Simulation summary

We ran PBE on Bi₃CoTb in Pbcm, no. 57 and found that its unit-cell parameter a is 12.71 Å, its lattice constant b is 6.448 Å and its lattice constant c is 6.233 Å.
When HfSi₂Ti in P2₁/m, no. 11 is calculated with PBEsol, the unit-cell parameter a is 5.100 Å, the lattice constant b is 3.685 Å, the lattice constant c is 6.674 Å, the density ρ is 7.482 g/cm3, the average nearest-neighbor distance is 2.516 Å and the lattice angle β of the conventional cell is 91.03 deg.
When Sc2InGaO6 in P-3m1 (+0.8% biaxial strain in the (0001) plane) is calculated with PBEsol, the unit-cell parameter a is 3.387 Å, the lattice constant c is 12.32 Å, the density ρ is 5.027 g/cm3, the average nearest-neighbor distance is 2.064 Å, the shortest bond length from O to its first coordination sphere is 1.956 Å and the d_max from O to its first coordination shell is 2.218 Å.
We ran PBEsol on a two-dimensional crystal of SSeSn and found that its unit-cell parameter a is 3.720 Å, its average nearest-neighbor distance is 2.623 Å, its thickness between the outermost atoms is 3.061 Å, its shortest bond length from Se to its first coordination sphere is 2.682 Å and its d_max from Se to its first coordination shell is 2.682 Å.
When double perovskite Ba₂GdO₆Ta in I4/m, no. 87 is calculated with PBE+U, the unit-cell parameter a is 6.032 Å and the lattice constant c is 8.625 Å. As measured, it has a = 5.997, c = 8.518 Å (tetragonal).
We ran PBEsol on Au3In in Pmmn (+0.8% uniaxial strain along [100]) and found that its unit-cell parameter a is 4.744 Å, its lattice constant b is 5.876 Å, its lattice constant c is 5.137 Å, its density ρ is 16.36 g/cm3, its average nearest-neighbor distance is 2.917 Å and its shortest bond length from In to its first coordination sphere is 2.915 Å. Experiment gives Au3In (Pmmn) a = 4.746, b = 5.864, c = 5.168 Å (diffraction, on the paper's own axes).
When rhombohedral Al₄C₃ is calculated with PBEsol, the unit-cell parameter a is 3.339 Å, the lattice constant c is 24.99 Å, the density ρ is 2.973 g/cm3, the average nearest-neighbor distance is 1.966 Å, the shortest bond length from C to its first coordination sphere is 1.920 Å and the d_max from C to its first coordination shell is 2.170 Å. Measurements on it find a = 3.33, c = 24.94 Å (D71) and a density of 2.95 g/cm³ (D71).
When WO3 in P-421m is calculated with PBE, the unit-cell parameter a is 7.633 Å, the lattice constant c is 3.927 Å, the density ρ is 6.731 g/cm3, the average nearest-neighbor distance is 1.794 Å, the shortest bond length from W to its first coordination sphere is 1.772 Å and the d_max from W to its first coordination shell is 2.165 Å. Experiment gives WO3 (P21/c) a density of 7.3 g/cm³.
We ran PBE on Cr₂FH in P-4m2, no. 115 (at 6 gigapascals) (remark: not the ground state) and found that its unit-cell parameter a is 2.669 Å, its lattice constant c is 5.326 Å, its density ρ is 5.428 g/cm3 and its average nearest-neighbor distance is 1.784 Å.
When CuGaSSe in Pmm2, no. 25 (-2% (001) biaxial strain) is calculated with PBE, the unit-cell parameter a is 3.780 Å, the lattice constant b is 3.835 Å, the lattice constant c is 5.708 Å, the density ρ is 4.903 g/cm3, the average nearest-neighbor distance is 2.342 Å and the shortest bond length from S to its first coordination sphere is 2.285 Å.
When ScZr2C3 in I4/mmm (+1.5% biaxial strain in the (110) plane) is calculated with LDA, the unit-cell parameter a is 3.278 Å, the lattice constant c is 14.04 Å, the density ρ is 5.799 g/cm3, the average nearest-neighbor distance is 2.293 Å, the shortest bond length from Zr to its first coordination sphere is 2.293 Å and the d_max from Zr to its first coordination shell is 2.346 Å.
When SrAl2ZrO6 in I-42m is calculated with PBE, the unit-cell parameter a is 5.261 Å, the lattice constant c is 7.540 Å, the density ρ is 5.232 g/cm3 and the average nearest-neighbor distance is 1.996 Å.
We ran LDA on CaCdSn in P-62m, no. 189 and found that its unit-cell parameter a is 7.452 Å, its lattice constant c is 4.565 Å, its density ρ is 6.154 g/cm3, its average nearest-neighbor distance is 2.966 Å, its shortest bond length from Sn to its first coordination sphere is 2.842 Å and its d_max from Sn to its first coordination shell is 3.184 Å. As measured, it has a = 7.632, c = 4.7 Å.
We ran PBE on Nb2O5 in I4/mmm and found that its unit-cell parameter a is 5.267 Å, its lattice constant c is 9.645 Å, its density ρ is 3.299 g/cm3 and its average nearest-neighbor distance is 1.917 Å. When Nb2O5 (monoclinic) is measured, the density is 4.6 g/cm³.
We ran PBEsol on cubic BaNbO₃ and found that its unit-cell parameter a is 4.079 Å, its density ρ is 6.808 g/cm3, its average nearest-neighbor distance is 2.208 Å, its shortest bond length from Nb to its first coordination sphere is 2.039 Å and its d_max from Nb to its first coordination shell is 2.039 Å. Experimentally, BaNbO3 (Pm-3m) has a = 4.093 Å (perovskite, second of two samples, powder diffraction).
When PbSeSnTe in P3m1, no. 156 is calculated with LDA (remark: doubtful), the unit-cell parameter a is 4.059 Å.
When Al₃GaN₄ in Pmm2, no. 25 is calculated with r²SCAN, the unit-cell parameter a is 3.301 Å, the lattice constant b is 4.260 Å, the lattice constant c is 5.719 Å, the density ρ is 4.268 g/cm3 and the average nearest-neighbor distance is 1.895 Å.
When Al2Cu in Fm-3m (at 20 GPa) is calculated with PBEsol, the unit-cell parameter a is 5.473 Å, the density ρ is 4.760 g/cm3 and the average nearest-neighbor distance is 2.370 Å. Measurements on Al2Cu (θ, tetragonal, I4/mcm) at ambient pressure find a density of 4.34 g/cm³.
We ran PBE on CsI₈Rb in Pc, no. 7 (+1% (001) biaxial strain) and found that its unit-cell parameter a is 10.83 Å, its lattice constant b is 9.226 Å, its lattice constant c is 11.39 Å, its density ρ is 3.892 g/cm3, its average nearest-neighbor distance is 3.104 Å and its shortest bond length from I to its first coordination sphere is 2.834 Å.
When Bi₃SbTe₆ in R3m, no. 160 is calculated with r2SCAN+D3(BJ), the unit-cell parameter a is 4.365 Å, the lattice constant c is 62.47 Å, the density ρ is 7.316 g/cm3, the average nearest-neighbor distance is 3.080 Å, the shortest bond length from Te to its first coordination sphere is 3.014 Å and the d_max from Te to its first coordination shell is 3.251 Å.
When Ge₂SnTe₃ in I4/mmm, no. 139 (at 1.5 gigapascals) is calculated with PBEsol, the unit-cell parameter a is 4.235 Å, the lattice constant c is 17.90 Å, the density ρ is 6.688 g/cm3, the average nearest-neighbor distance is 2.917 Å, the shortest bond length from Te to its first coordination sphere is 2.878 Å and the d_max from Te to its first coordination shell is 3.071 Å.
When Cl₆CsLiPb₂ in P4/mmm, no. 123 (at 6 gigapascals) is calculated with PBE, the unit-cell parameter a is 5.244 Å, the lattice constant c is 10.90 Å, the density ρ is 4.248 g/cm3, the average nearest-neighbor distance is 2.856 Å, the shortest bond length from Pb to its first coordination sphere is 2.654 Å and the d_max from Pb to its first coordination shell is 2.797 Å.
When TiTaSi2 in Pmm2 is calculated with PBEsol, the unit-cell parameter a is 3.511 Å, the lattice constant b is 3.770 Å, the lattice constant c is 4.493 Å, the density ρ is 7.957 g/cm3 and the average nearest-neighbor distance is 2.584 Å.
We ran PBE on AsCdGeN in P3m1, no. 156 and found that its unit-cell parameter a is 3.802 Å, its lattice constant c is 6.421 Å, its density ρ is 5.661 g/cm3, its average nearest-neighbor distance is 2.115 Å, its shortest bond length from Cd to its first coordination sphere is 2.286 Å and its d_max from Cd to its first coordination shell is 2.286 Å.
When CeH₆La in R-3m, no. 166 is calculated with PBEsol, the unit-cell parameter a is 3.835 Å, the lattice constant c is 18.85 Å, the density ρ is 5.916 g/cm3, the average nearest-neighbor distance is 2.318 Å, the shortest bond length from H to its first coordination sphere is 2.303 Å and the d_max from H to its first coordination shell is 2.753 Å.
When MoS₂TaTe₂ in P-6m2, no. 187 is calculated with r2SCAN+D3(BJ), the unit-cell parameter a is 3.404 Å, the lattice constant c is 13.20 Å, the density ρ is 7.471 g/cm3 and the average nearest-neighbor distance is 2.596 Å.
We ran PBEsol on LiH in Fm-3m (-3.6% biaxial strain in the (111) plane) and found that its unit-cell parameter a is 3.890 Å, its density ρ is 0.898 g/cm3, its average nearest-neighbor distance is 1.945 Å, its shortest bond length from H to its first coordination sphere is 1.945 Å, its d_max from H to its first coordination shell is 1.945 Å and its out-of-plane strain normal to (111) is 0.319 %. When unstrained LiH (NaCl type, Fm-3m) is measured, a = 4.08 Å (298 K). When unstrained LiH (cubic, Fm-3m) is measured, the density is 0.78 g/cm³ (298 K).
When ferroelectric orthorhombic O₂Zr is calculated with PBEsol, the unit-cell parameter a is 5.258 Å, the lattice constant b is 5.054 Å, the lattice constant c is 5.073 Å, the density ρ is 6.070 g/cm3, the average nearest-neighbor distance is 2.068 Å and the shortest bond length from O to its first coordination sphere is 2.037 Å. In experiments on O2Zr (Pca21), a = 5.26, b = 5.068, c = 5.077 Å (diffraction, on the paper's own axes). In experiments on O2Zr (phase not stated), the density is 5.68 g/cm³ (powder, 298 K).
When Ga4As3P in Cm (-1% biaxial strain in the (001) plane) is calculated with PBEsol, the unit-cell parameter a is 14.56 Å, the lattice constant b is 3.913 Å, the lattice constant c is 6.852 Å, the density ρ is 5.114 g/cm3, the average nearest-neighbor distance is 2.395 Å and the shortest bond length from Ga to its first coordination sphere is 2.364 Å.
We ran r²SCAN on Nb3W2Mo2 in Fmm2 (+1.5% biaxial strain in the (001) plane) and found that its unit-cell parameter a is 3.251 Å, its lattice constant b is 4.608 Å, its lattice constant c is 31.54 Å, its density ρ is 11.79 g/cm3, its average nearest-neighbor distance is 2.740 Å and its shortest bond length from Nb to its first coordination sphere is 2.762 Å.
When Ta5N6 in P63/mcm (-0.5% uniaxial strain along [11-20]) is calculated with PBE, the unit-cell parameter a is 5.217 Å, the lattice constant c is 10.46 Å, the density ρ is 13.36 g/cm3, the average nearest-neighbor distance is 2.152 Å, the shortest bond length from N to its first coordination sphere is 2.138 Å and the d_max from N to its first coordination shell is 2.206 Å. Measurements on unstrained Ta5N6 (hexagonal, P63/mcm) find a = 5.213, c = 10.426 Å.
We ran PBEsol on CdF₈Mg₃ in Cmmm, no. 65 (uniaxial strain ε = +4.5% along [100]) and found that its unit-cell parameter a is 6.998 Å, its lattice constant b is 6.786 Å, its lattice constant c is 6.251 Å, its density ρ is 3.774 g/cm3, its average nearest-neighbor distance is 2.032 Å and its shortest bond length from Mg to its first coordination sphere is 2.018 Å.